## Zr2O (P312)
r²SCAN results
adsorption energy of F by r2SCAN: -3.063 eV

## wurtzite-stannite Cu2HgGeS4 (Pmn2_1)
HSE06 results
theoretical band gap: 1.23 eV
measured: band gap = 1.6 eV (high-temperature orthorhombic)

## ThFe2Ge2 (I4/mmm), no spin
r²SCAN results
density: 9.83 g/cm³
cohesive energy: 4.90 eV/atom
states at Fermi level: 0.671 per eV per atom

## Cd3ZnTe4 (I-42m), neutral Te vacancy (VTe)
r2SCAN+rVV10 results
change of the net moment by a vacancy: 0.00 μB

## BaYCuTe3 (Cmcm)
r2SCAN+rVV10 results
volume: 30.9 Å³/atom
measured: volume = 30.44 Å³/atom (diffraction)

## Sr3Al2O6 (R-3c)
r²SCAN results
density: 4.06 g/cm³
energy above competing phases: 18 meV/atom
cohesive energy: 5.89 eV/atom

## BiInO2 (P6_3/mmc), neutral Bi vacancy (VBi)
r2SCAN+rVV10 results
change of the net moment by a vacancy: 0.00 μB

## Li2Ta4O11 (R-3c)
evGW0 results
theoretical band gap: 5.64 eV

## gamma-brass Au5Cd8, (211) surface plane
r²SCAN results
surface energy: 0.75 J/m2

## Cu8Ag (I4/mmm), (301) surface plane
r²SCAN results
remark: on (301), next to Cu
barrier to splitting gaseous H2O in r2SCAN: 0.82 eV
barrier to splitting adsorbed H2O in r2SCAN: 1.17 eV
transition-state energy for splitting H2O in r2SCAN: 0.82 eV
energy of H2O's fragments side by side in r2SCAN: -0.50 eV

## YMoN2 (Pnma)
r²SCAN results
net magnetic moment: 0.00 μB/atom

## Y7RhZr8N16 (P-1)
r²SCAN results
volume: 13.0 Å³/atom

## famatinite-type Cu3AsSe4, (102) surface plane
r²SCAN results
work function: 5.37 eV

## MgHf2 (I4/mmm)
r²SCAN results
shear modulus: 46 GPa
Young's modulus: 115 GPa

## GaTaO4 (Pnc2), Pt-for-Ga substitution (PtGa)
the study of a defect (r2SCAN, against HSE06's band edges) results
defect's formation energy in mid-gap, under the growth that favours it: 0.89 eV

## Sc4Pd2In5 (Pbam)
r²SCAN results
mean surface energy of the equilibrium shape: 1.02 J/m²
share of the equilibrium shape on its main form of face: 21 %
flatness of the equilibrium shape: 1.147
elongation of the equilibrium shape: 1.06
sphericity of the equilibrium shape: 0.94
formation energy of a 5 nm particle: -0.469 eV per atom

## Mn3Co8Si5 (Pm-3m), Pd at infinite dilution
r²SCAN results
heat of solution of Pd on Co's site: 0.00 eV
heat of solution of Pd on Co's site at saturation: 0.83 eV
change of volume by one atom of Pd on Co's site: 7.6 Å³

## Ca35PtN12Te18 (P1)
r2SCAN+rVV10 results
net magnetic moment: 0.00 μB/atom

## scheelite-type CaZnF4
HSE06 results
theoretical band gap: 7.76 eV

## Li4Ti11O24 (P1)
HSE06 results
theoretical least direct gap: 4.27 eV

## ZrPd6Zn (P4/mmm), (110) surface plane
r²SCAN results
surface energy: 1.78 J/m2

## Y2PbO (P4/nmm)
r²SCAN results
shear modulus: 45 GPa
Young's modulus: 114 GPa

## ZrTa3C4 (Cmmm), pair: Ta Zr
PET-MAD, in a cluster expansion on structures that the potential relaxed and DFT didn't results
share of antisites at 1000 K by a learned potential's cluster expansion: 75 %
ordering energy by a learned potential's cluster expansion: -1 meV per atom

## Sr4Sn2Se9 (Pbam), (101) surface plane
r2SCAN+rVV10 results
surface energy: 0.63 J/m2

## Y2Ge5 (Pmmn), (112) surface plane
r²SCAN results
remark: on (112), C next to Y, H to Ge and Y
barrier to splitting adsorbed CH4 in r2SCAN: 1.52 eV
barrier to splitting gaseous CH4 in r2SCAN: 1.225 eV
energy of CH4's fragments side by side in r2SCAN: 1.08 eV
transition-state energy for splitting CH4 in r2SCAN: 1.22 eV

## AgGa (Pmmn)
r2SCAN+rVV10 results
shear modulus: 28 GPa
Young's modulus: 77 GPa

## CaZr2Ir2 (I4/mmm), (105) surface
r²SCAN results
work function: 3.21 eV

## SrCuSn2 (Cmcm)
r2SCAN+rVV10 results
volume: 25.1 Å³/atom
measured: volume = 25.24 Å³/atom (diffraction)

## Tm3Ni6Si2 (Im-3m)
r²SCAN results
remark: 4f moments left out
net magnetic moment: 0.00 μB/atom

## Sr2CuCrO3S (P4/nmm)
r2SCAN+rVV10 results
volume: 14.4 Å³/atom

## Sb2TeS2 (R-3m)
optB86b-vdW results
density: 5.36 g/cm³
energy above competing phases: 91 meV/atom

## BiInTe (Pnma), Te vacancy (VTe)
the study of a defect in HSE06 (with r2SCAN+rVV10's lattice and size correction) results
defect's acceptor level by HSE06, above the valence-band top: 0.70 eV
defect's deepest level by HSE06, from the nearer band edge: 0.31 eV